[optB88-vdW] Tl₂Te (C2/c): lattice parameter a = 16.057 Å, b = 9.130 Å, cell length c = 31.739 Å, unit-cell angle β = 100.45 deg
[r²SCANh] B2 RuAl: lattice parameter a = 2.972 Å; vs lab value: a = 2.992 Å (diffraction)
[hybrid DFT (HSE06)] Sc₅Si₃ (P6₃/mcm): lattice parameter a = 7.872 Å, cell length c = 5.826 Å; vs lab value: a = 7.861, c = 5.812 Å (Mn5Si3 type)
[RPBE] Cu3Au-type HfRh₃: lattice parameter a = 3.972 Å; vs lab value: a = 3.916 Å (Cu3Au type)
[r²SCAN+D4] cadmium thiogallate (CdGa₂S₄): lattice parameter a = 5.562 Å, cell length c = 10.150 Å; vs lab value: a = 5.577, c = 10.08 Å (thiogallate)
[BLYP] Bi₂Ge₃O₉ (P6₃/m): lattice parameter a = 7.206 Å, cell length c = 10.407 Å; vs lab value: a = 7.006, c = 9.786 Å (diffraction)
[r²SCANh] Cs₂AgInCl₆ double perovskite (Fm3̄m): lattice parameter a = 10.512 Å; vs lab value: a = 10.469 Å (213 K, diffraction)
[hybrid DFT (HSE06)] inverse spinel MgIn₂S₄ (Imma): lattice parameter a = 7.664 Å, b = 7.568 Å, cell length c = 10.717 Å
[rev-vdW-DF2] chalcopyrite ZnGeP2 (I-42d): lattice parameter a = 5.472 Å, cell length c = 10.786 Å; vs lab value: a = 5.465, c = 10.771 Å (chalcopyrite, 298 K)
[r²SCAN-L] zinc-blende BSb: lattice parameter a = 5.258 Å
[rVV10] NbSe₃ (P2₁/m): lattice parameter a = 10.213 Å, b = 3.545 Å, cell length c = 15.812 Å, unit-cell angle β = 107.67 deg
[HSE06+D3] CsPbI₂Br (Pnma): lattice parameter a = 8.898 Å, b = 11.510 Å, cell length c = 8.435 Å
[DFT (PBEsol)] CaF2 (Fm-3m): lattice parameter a = 5.415 Å; vs lab value: a = 5.462 Å (X-ray powder diffraction standard)
[rVV10] Ca₃Ga₃TaSi₂O₁₄ (P321): lattice parameter a = 8.192 Å, cell length c = 5.030 Å; vs lab value: a = 8.108, c = 4.985 Å (293 K, diffraction)
[revTPSS] cubic SiB₆: lattice parameter a = 4.116 Å; vs lab value: a = 4.13 Å (diffraction)
[r²SCANh] ThSi2-type BaGe₂: lattice parameter a = 4.812 Å, cell length c = 14.625 Å; vs lab value: a = 4.755, c = 14.731 Å (diffraction)
[DFT (r2SCAN)] KB₃O₅ (P2₁/c): lattice parameter a = 9.299 Å, b = 6.649 Å, cell length c = 21.120 Å, unit-cell angle β = 94.39 deg
[AM05] perovskite CsCaCl₃: lattice parameter a = 5.415 Å; vs lab value: a = 5.396 Å (perovskite)
[BLYP] pyrite-type RuSe₂: lattice parameter a = 6.132 Å; vs lab value: a = 5.92 Å (C2 (pyrite type))
[revPBE] 1T-TiTe₂ (remark: it relaxed far from the starting structure): lattice parameter a = 3.796 Å, cell length c = 10.017 Å; vs lab value: a = 3.8 Å (CdI2 type)
[SCAN] A15 Nb₃Ge: lattice parameter a = 5.132 Å; vs lab value: a = 5.142 Å (A15, unirradiated, as-deposited, partially disordered)
[SCAN] Heusler Pd₂MnSn: lattice parameter a = 6.368 Å; vs lab value: a = 6.38 Å (L21, 298 K)
[HSEsol] C54 TiSi₂ (Fddd): lattice parameter a = 4.746 Å, b = 8.166 Å, cell length c = 8.429 Å; vs lab value: a = 4.8, b = 8.268, c = 8.552 Å (diffraction, on the paper's own axes)
[r²SCAN+D4] wurtz-stannite Cu₂ZnSiS₄: lattice parameter a = 7.279 Å, b = 6.383 Å, cell length c = 6.093 Å; vs lab value: a = 7.437, b = 6.4, c = 6.139 Å (single crystal, 296 K, single-crystal X-ray diffraction, on the paper's own axes)